DFT results

Formula	Space group	Case	experiment	Method	Remark	Result
cubic Mg2Ge	-	(111) surface, 14.8 Å film	-	PBEsol+D3(BJ)	-	CBM depth below vacuum 2.35 eV
Ca3S2Se	P-6m2	(11-20) surface, 6.0 Å film	-	LDA	doubtful: it includes the strain energy of another functional's geometry	surface formation energy 0.93 J m-2
Sn2Pt2S2SbSe5	Cm	far pair	-	optB86b-vdW	-	electronic DOS in a window of about ±0.4 eV centered on the Fermi energy 0.295 states/eV per atom
PtNiSe2	R3m	two-dimensional (2D) nanosheet, 2 layers	-	LDA	-	electronic DOS in a window of about ±0.2 eV centered on the Fermi energy 0.591 states/eV per atom
Bi2OSe2	P4/nmm	(100) surface, 8.1 Å film	-	PBE	doubtful: it includes the strain energy of another functional's geometry	surface formation energy 0.25 J m-2
TiNb2Co9	Cmmm	-	-	WC	-	computed electronic band gap 0.00 eV
C14 ScFe2	-	-	-	WC	-	electronic DOS in a window of about ±0.4 eV centered on the Fermi energy 0.882 states/eV per atom; spin polarisation near the Fermi level 5.31 %; highest spin magnetic moment among all atomic sites 1.505 μ_B
Ir2Pt2GeSi3	Pm	As_{Si} (site 2 of 3), 16.7% As	-	PBE	-	electronic DOS in a window of about ±0.4 eV centered on the Fermi energy 0.215 states/eV per atom
Ba2CaReS6	I4/m	-	-	r²SCAN	doubtful: it includes the strain energy of another functional's geometry	ΔE_f -1.43 eV atom⁻¹
SnGeO4	P2_1/c	-	-	PBE	-	volume 10.2 Å³/atom
Au	Im-3m	(110) surface, 9.2 Å film	-	PBE+rVV10L	doubtful	electronic DOS in a window of about ±0.2 eV centered on the Fermi energy 0.311 states/eV per atom
WMoO4	P-6m2	neutral Va_{Mo}, 24-atom cell, from the pure elements	-	PBE+D3(BJ)	-	energy of formation 6.03 eV
HfSTe	P63mc	sheet, 2 layers	-	PBE+D3(BJ)	-	electronic DOS in a window of about ±0.2 eV centered on the Fermi energy 0.302 states/eV per atom
GeSi2N4	Pm	-	-	r²SCAN	-	average ε_∞ 4.290; n_avg (long-wavelength limit, mean over directions) 2.071
ScAlSe3	P3m1	two-dimensional (2D) nanosheet, 1 layer	-	rSCAN	doubtful: it includes the strain energy of another functional's geometry	ΔE_f -1.46 eV atom⁻¹
InGaAlP3	P3m1	-	-	PBE	-	transverse elastic wave velocity in the polycrystal 3.340 km s⁻¹; θ_D^el 390.6 K
SnGe3O8	C2/m	-	-	PBE0@PBE	-	computed electronic band gap 3.88 eV
Hf3SnSe8	P-3m1	-	-	PBE+D3(BJ)	-	electronic DOS in a window of about ±0.4 eV centered on the Fermi energy 0.180 states/eV per atom
FeB	Pnma	-	ordered moment 1.1 μB (for Fe, 4 K, magnetisation)	PBE	-	electronic DOS in a window of about ±0.2 eV centered on the Fermi energy 0.777 states/eV per atom; spin polarisation near the Fermi level -75.60 %; highest spin magnetic moment among all atomic sites 1.183 μ_B
Ti2SiGe	Pmmm	In substituting for Si, 1 in 8	-	PBEsol	-	length of lattice vector a 3.661 Å; unit cell dimension b 3.792 Å; c-axis length 4.354 Å; ⟨d⟩ from the doped site to its 12 NNs 2.850 Å; relative variation of the volume per atom 1.770 %
A15 Nb3Ga	Pm-3n	-	volume 17.21 Å³/atom (diffraction)	r²SCAN	-	volume 17.2 Å³/atom
anatase HfO2	I4_1/amd	(001) surface, 5.2 Å film	-	PBEsol	-	valence band maximum below the vacuum level 5.90 eV
FeRu3	Pm-3m	-	-	PET-OMat-S (machine-learned potential)	-	ΔE_f 0.16 eV atom⁻¹
AgBiO2	Pmc21	(110) surface, 10.6 Å film	-	PBEsol	-	computed electronic band gap 1.47 eV
CaZn2Ge2	P4/nmm	-	-	PBEsol	-	ΔE_f -0.36 eV atom⁻¹
K3P	P63/mmc	neutral K vacancy (11-fold site), 24-atom cell	-	SCAN	-	highest spin magnetic moment among all atomic sites 0.072 μ_B
PtZnGa2Al2	R3m	(010) surface, 8.4 Å film	-	PBEsol	-	surface formation energy 1.17 J m-2
VSnS4	P2/m	-	-	PBE+D3(BJ)	-	volume 19.5 Å³/atom
ZnSn3O4	I4mm	Ga_{Zn}, 1 in 4	-	r²SCAN+D3(BJ)	-	length of lattice vector a 5.340 Å; c-axis length 9.310 Å; ⟨d⟩ from the doped site to its 4 NNs 2.023 Å; relative variation of the volume per atom -0.740 %
YScN2	C2/m	(010) surface, 8.3 Å film	-	PBEsol	-	surface formation energy 2.53 J m-2
β-Ag2Te	P2_1/c	(001) surface, 11.4 Å film	bulk Ag2Te (P21/c): band gap 0.05 eV	optB88-vdW	-	computed electronic band gap 0.00 eV
Mg2CdIn2SiO8	Cm	-	-	PBE	-	ΔE_f -2.02 eV atom⁻¹